Computed values

## monoclinic ordered Ge0.2Si0.8 (Cm, No. 8), (100)-plane biaxial strain: -1%
GFN1-xTB (tight binding) results
volume: 22.2 Å³ per atom

## Zn2SSe (P-4m2), +2.4% uniaxial strain along [001]
DFT (LDA) results
volume: 20.3 Å³ per atom

## BaNiO3-type BaTiS3, P = 6 GPa
DFT-PBE results
volume: 20.9 Å³ per atom
observed: BaTiS3 (P63/mmc) at ambient pressure: volume = 22.92 Å³/atom (diffraction)

## trigonal Sc2GaN3 (P-3m1, No. 164), (0001)-plane biaxial strain: +0.5%
PET-OMAD-S (machine-learned potential) results
volume: 10.6 Å³ per atom

## NiAs-type FeO, +3% [11-20] uniaxial strain
DFT-PBE results
volume: 9.7 Å³ per atom
observed: unstrained FeO (R-3m): volume = 10.05 Å³/atom (10 K, diffraction)

## cubic Cs2RbAsBr6 (Fm-3m, No. 225), (001)-plane biaxial strain: +0.5%
DFT-r2SCAN results
volume: 40.6 Å³ per atom

## hexagonal GaBP2 (P-6m2, No. 187)
rev-vdW-DF2 results
volume: 20.6 Å³ per atom

## SrTiO3 (Amm2), +1.5% uniaxial strain along [001]
DFT-PBE results
volume: 12.5 Å³ per atom
observed: unstrained SrTiO3 (Pm-3m): volume = 11.85 Å³/atom (diffraction)

## Ge2SbGaTe5 (P3m1), +1.6% biaxial strain in the (0001) plane
rev-vdW-DF2 results
volume: 28.8 Å³ per atom

## monoclinic Cu3Al5 (Pm, No. 6)
DFT-PBE results
volume: 14.5 Å³ per atom

## trigonal CuGe2SnTe5 (P3m1, No. 156)
rev-vdW-DF2 results
volume: 26.8 Å³ per atom

## orthorhombic TmFe2Al10 (Cmcm, No. 63)
DFT-PBE results
volume: 15.5 Å³ per atom

## nickeline (NiAs) (P6_3/mmc, No. 194)
DFT-PBE results
volume: 14.6 Å³ per atom
observed: volume = 14.07 Å³/atom (diffraction)

## zinc blende CdSe, -3% [001] uniaxial strain
bond-order (force field) results
volume: 27.4 Å³ per atom
observed: unstrained CdSe (P63mc): volume = 28.05 Å³/atom (diffraction)

## rhombohedral Ti4VC2N3 (R3m, No. 160)
PET-MAD-S 1.6 (machine-learned potential) results
volume: 9.6 Å³ per atom

## SnGeF8 (C2/m), +2% uniaxial strain along [010]
PBE+D3(BJ) results
volume: 13.6 Å³ per atom